Calculated properties

DFT (PBEsol) gives HfNbMn2 [P4/mmm] a net moment of 0.1 μB/atom. DFT-LDA predicts that a sheet of Mn2SSe2 (two layers, parallel, Se over Se) has a net moment of 1.3 μB/atom. DFT-LDA gives TiFe2Al [P4/mmm] a net moment of 0.0 μB/atom. In experiments on TiFe2Al (phase not stated), the saturation moment per atom is 0.0275 μB (4.2 K). MS0 predicts that Ta8MnFeP2 [P422] (superlattice with a 1 + 1 repeat) has a net moment of 0.2 μB/atom. HSE06 hybrid DFT gives CuCrTe2 [R-3m] a net moment of 0.8 μB/atom. HISS gives Mg2LaSmCu4 [P-6m2] (1 + 1 superlattice) a net moment of 0.8 μB/atom. v2-sregTM predicts that Nb2Fe [I4/mmm] has a net moment of 0.3 μB/atom. r2SCAN meta-GGA gives HfFe4Zn [F-43m] a net moment of 1.2 μB/atom. r²SCAN-L predicts that USTe [P4/nmm] has a net moment of 0.7 μB/atom. As measured, USTe (Pnma) has a saturation moment per atom of 0.5167 μB (magnetisation). r2SCAN meta-GGA predicts that Fe4Co2SiGe [P-4m2] (superlattice with a 1 + 1 repeat) has a net moment of 1.4 μB/atom. MGGAC predicts that NbFe2Pt [P4/mmm] has a net moment of 0.7 μB/atom. MS-B86bl predicts that Nb2CoIrNi8 [P-4m2] (superlattice with a 1 + 1 repeat) has a net moment of 0.3 μB/atom. HSE06 hybrid DFT predicts that VSnO4 [Cmmm] (superlattice with a 1 + 1 repeat) has a net moment of 0.2 μB/atom. AM05 gives NiPtAuZn [P4/mmm] (2 + 2 superlattice) a net moment of 0.1 μB/atom. SCAN+rVV10 gives CrRh3Zn2 [P4/mmm] a net moment of 0.4 μB/atom. HSE06 hybrid DFT predicts that orthorhombic MnNiSi has a net moment of 1.1 μB/atom. Experimentally, MnNiSi (Pnma) has a net moment of 0.873 μB/atom. r2SCAN meta-GGA predicts that CoNiSn [Cmcm] has a net moment of 0.5 μB/atom. vdW-DF-cx gives Ru2CoNi2Al3 [R3m] a net moment of 0.3 μB/atom. HSE06 hybrid DFT predicts that WCo4Pt [F-43m] has a net moment of 1.0 μB/atom. DFT (PBEsol) predicts that HoCsSe2 [R-3m] has a net moment of 1.0 μB/atom. r2SCAN meta-GGA gives FeCoPt6 [R-3m] (superlattice with a 2 + 2 repeat) a net moment of 1.0 μB/atom. SOGGA11 predicts that MoPt2Co [Cmcm] has a net moment of 0.2 μB/atom. r2SCAN meta-GGA gives Ir2Co2SiGe [P4mm] (superlattice with a 1 + 1 repeat) (remark: doubtful: the cells may be in different spin or electronic states, so their differences needn't come from the stated change) a net moment of 0.6 μB/atom. SCAN+rVV10 predicts that SrFeO2 [Cmcm] has a net moment of 1.0 μB/atom.